First-principles data

Ta5B6 (#65) was studied in r²SCAN, where its compression modulus equals 306 GPa.
La3NiAl5 (P-62m) was studied in r²SCAN, where its compression modulus equals 64 GPa.
cobalt ditelluride (#205) was studied in r²SCAN, where its compression modulus equals 71 GPa.
Within r²SCAN, ScMo2 (#227) is found to have a compression modulus of 168 GPa.
Within r²SCAN, YMo2Al4 (#139) is found to have a compression modulus of 141 GPa.
Within r²SCAN, Cu2ZnGa (Pmmn) is found to have a compression modulus of 129 GPa.
Cu3ZnCr8Se16 (#160) was studied in r²SCAN, where its compression modulus equals 80 GPa.
Within r²SCAN, BiPtScO6 (P42nm) is found to have a compression modulus of 188 GPa.
Within r²SCAN, La2RuIn8 (#123) is found to have a compression modulus of 66 GPa.
Hf2BiAs (#194) was studied in r²SCAN, where its compression modulus equals 113 GPa.
Within r²SCAN, YbMnSi (Pnma) is found to have a compression modulus of 68 GPa.
Ag3AuIn3O8 (#2) was studied in r²SCAN, where its compression modulus equals 96 GPa.
Within r²SCAN, Ir2GeSb (#26) is found to have a compression modulus of 172 GPa.
C22H26CdN8O6 (#2) was studied in r2SCAN+rVV10, where its compression modulus equals 18 GPa.
Within r2SCAN+U, CaFeSi2O6 (C2/c) is found to have a compression modulus of 117 GPa. In experiments on it, the bulk modulus is 117 GPa (monoclinic clinopyroxene, single crystal, 300 K, single-crystal XRD in diamond anvil cell).
Within r²SCAN, LaRu2Ge2 (#139) is found to have a compression modulus of 124 GPa.
ordered SnSe0.5S1.5 (#31) was studied in r2SCAN+rVV10, where its compression modulus equals 34 GPa.
Within r²SCAN, lutetium (#166) is found to have a compression modulus of 47 GPa. Experiment gives Lu (P63/mmc) a bulk modulus of 47.6 GPa (CRC handbook value).
Within r²SCAN, CaCoRuC2 (#119) is found to have a compression modulus of 132 GPa.
half-Heusler LiInSn (F-43m) was studied in r²SCAN, where its compression modulus equals 40 GPa.
Y6Al2C (#225) was studied in r²SCAN, where its compression modulus equals 61 GPa.
Within r2SCAN+rVV10, barium telluride (#221) is found to have a compression modulus of 36 GPa. Experiment gives it a bulk modulus of 27.5 GPa (8-coordinate, high-pressure phase).
ordered Mg2PdIn0.5Ga0.5 (#187) was studied in r²SCAN, where its compression modulus equals 77 GPa.
Within r2SCAN+rVV10, Sr8Bi5I (I-4) is found to have a compression modulus of 31 GPa.
Sc3Zn4In2 (C2/m) was studied in r²SCAN, where its compression modulus equals 79 GPa.
Fe3Co3Si2 (#160) was studied in r²SCAN, where its compression modulus equals 241 GPa.
Within r²SCAN, Mn3Al2Ge (#65) is found to have a compression modulus of 104 GPa.
ordered Hf0.5Ti0.5S3 (#6) was studied in r2SCAN+rVV10, where its compression modulus equals 44 GPa.
Within r²SCAN, ThPS (#129) is found to have a compression modulus of 104 GPa.
Within r²SCAN, CrVS3 (R-3) is found to have a compression modulus of 96 GPa.
CH3KN2O (#61) was studied in r2SCAN+rVV10, where its compression modulus equals 25 GPa.
Within r²SCAN, Zn2In2Ga3 (#12) is found to have a compression modulus of 54 GPa.